trigonal Zr10Ga6C (zirconium gallium carbide) [P-31m, No. 162], neutral Zr-site vacancy (V_{Zr}) (site 2 of 3), 34-atom supercell by PBEsol -> density of states within about 0.4 eV of the Fermi level 0.885 states/eV per atom
trigonal NaNiO6I [P312, No. 149], neutral O-site vacancy (V_{O}), 27-atom supercell, referenced to the pure elements by r²SCAN -> formation energy 1.99 eV
orthorhombic BaEr2NiO5 (barium erbium nickel oxide) [Immm, No. 71] by r2SCAN+SOC -> largest spin moment on one atom 2.851 μB, largest orbital moment on one atom, in size 1.043 μB [experimental value: ordered moment = 7.9 μB (for Er, 4 K, neutron powder diffraction)]
rhombohedral Mg2Cd3Se3Te2 [R3m, No. 160] by PET-MAD-S 1.6 (machine-learned potential) -> volume 30.4 Å³/atom